First-principles data

We ran r²SCAN on TiC<sub>2</sub>N<sub>4</sub> (No. 224) and found that its formation energy is -0.3 eV atom⁻¹. When Lu3ThV4O12 (Pm) is calculated with r²SCAN, the bulk modulus B is 195 GPa. We ran r²SCAN+rVV10 on a (010)-oriented surface of GaCd<sub>2</sub>AgSe<sub>2</sub>S<sub>2</sub> (No. 8) and found that its surface energy is 0.3 J/m^2. When GaZnIO<sub>6</sub> (No. 150) is calculated with G0W0@r²SCAN, the bandgap calculated with G0W0 is 4.01 eV. When Ti4GaGe3Sb3Te (P-4m2) is calculated with r²SCAN, the formation energy is -0.5 eV atom⁻¹. When Ti<sub>4</sub>HfC<sub>4</sub>N (No. 166) is calculated with r²SCAN, the shear modulus μ is 200 GPa and the modulus of elasticity is 479 GPa. Measurements on Ti4HfC4N (alloy, Fm-3m) find a Young's modulus of 460 GPa (sound velocity). We ran r²SCAN on GaPaSe4 (I41/a) and found that its average volume per atom is 25 Å³ per atom. We ran r²SCAN on a (100)-oriented surface of A15 AuZr<sub>3</sub> and found that its surface energy is 1.9 J/m^2. When AgY<sub>2</sub>LiTe<sub>4</sub> (No. 81) is calculated with r²SCAN+rVV10, the bulk modulus B is 46 GPa. When Ga<sub>5</sub>Mn<sub>2</sub> (No. 127) is calculated with r²SCAN, the shear modulus μ is 60 GPa and the modulus of elasticity is 145 GPa. When Rb4InHf3SbO12 (P3m1) is calculated with GGA-PBEsol, the calculated energy band gap is 3.1 eV. We ran r²SCAN on CsTa3MoSi8N16 (Pmm2) and found that its bulk modulus B is 95 GPa.